First-principles data

With r²SCAN, we obtain for TiRh2Si in I4/mmm a V/N of 13.6 Å³ per atom.

With PET-OMat-S (machine-learned potential), we obtain for MoCo3Ni4 in I4/mmm an isotropic shear modulus μ (Hill approximation) of 98.85 GPa, a Young's modulus (Voigt–Reuss–Hill average) of 256.5 GPa, a single-crystal elastic constant C11 of 297.8 GPa, a single-crystal elastic constant C12 of 184.1 GPa, a single-crystal elastic constant C13 of 160.3 GPa and a single-crystal elastic constant C33 of 294.6 GPa.

Calculations on ordered Hf2CTe0.5Se0.5 in R3m (1 + 1 superlattice) with MACE-MPA-0 (machine-learned potential) yield a bulk modulus K of 167 GPa.

Calculations on ordered ScTe0.5Se0.25S0.25 in R3m (1 + 1 superlattice) with r²SCAN yield a formation energy from the elements of -1.65 eV/atom.

Calculations on Lu6InPbC2 in P4/mmm (1 + 1 superlattice) with mBEEF (remark: doubtful: it includes the strain energy of another functional's geometry) yield a formation energy from the elements of -0.66 eV/atom.

Calculations on Ag2SiSTe2 in Cmc21 with HSE06 yield a calculated VBM–CBM gap of 1.38 eV.

Calculations on Sr2Fe2As2N in C2/m with r²SCAN yield a Debye temperature from elastic constants of 359.2 K.

With PBEsol, we obtain for HfCoPdIn in P4/nmm a net magnetization of 0.18 Bohr magnetons per atom.

Calculations on chalcopyrite AgGaS2 with PET-MAD-S 1.6 (machine-learned potential) yield a V/N of 21.5 Å³ per atom. Experimentally, it has a volume of 21.15 Å³/atom (diffraction).

With MACE-MPA-0 (machine-learned potential), we obtain for ScPtPdCd in I-4m2 a single-crystal elastic constant C44 of 81.17 GPa, a highest Gamma-point phonon wavenumber of the calculated cell of 205.9 cm-1, a polycrystalline Poisson's ratio ν (Hill average) of 0.336, a longitudinal sound velocity vl (polycrystalline) of 4.160 km/s, a S-wave velocity of the polycrystalline material of 2.069 km/s and a Debye temperature from elastic constants of 266.1 K.

Calculations on Ir2CoNi in I-4m2 with HSE06 yield a formation energy from the elements of 0.28 eV/atom.

With PBEsol, we obtain for YNiCuZn in R3m a V/N of 16.4 Å³ per atom.